Computed values

cubic Ag2O was studied in r²SCAN+D3(BJ)-ATM, where its volume equals 17.7 Å³/atom. As measured, it has a volume of 17.98 Å³/atom (diffraction).
ZrP2 in Pnma was studied in GGA-PBEsol, where its volume equals 16.3 Å³/atom. Experiment gives it a volume of 16.69 Å³/atom (diffraction).
CaPd5 in P6/mmm was studied in PET-OMat-S (machine-learned potential), where its volume equals 18.4 Å³/atom. As measured, it has a volume of 16.15 Å³/atom (diffraction).
Ru2Ni in P-3m1 was studied in GGA-PBEsol, where its volume equals 12.6 Å³/atom.
Within GGA-PBEsol, SnSiGe4N8 in C2/m is found to have a volume of 10.2 Å³/atom.
MgSnN2 in P3m1 was studied in PET-OMat-S+D3(BJ) (machine-learned potential), where its volume equals 14.1 Å³/atom.
KLiTa2O6 in R3 was studied in r²SCAN, where its volume equals 12.4 Å³/atom.
α-quartz SiO2 in P3_221 was studied in r²SCAN, where its volume equals 12.6 Å³/atom. When it is measured, the volume is 12.58 Å³/atom (diffraction).
AlBNP in P3m1 was studied in r²SCAN, where its volume equals 11.5 Å³/atom.
Within MACE-MPA-0 (machine-learned potential), cubic perovskite BaSnO3 is found to have a volume of 14.6 Å³/atom. Experimentally, it has a volume of 13.87 Å³/atom (diffraction).
Within GGA-PBE, Ga5N2PAs2 in Cm is found to have a volume of 17.7 Å³/atom.
Within PBE+D3(BJ), AgCuF4 in P2_1/c is found to have a volume of 13.2 Å³/atom.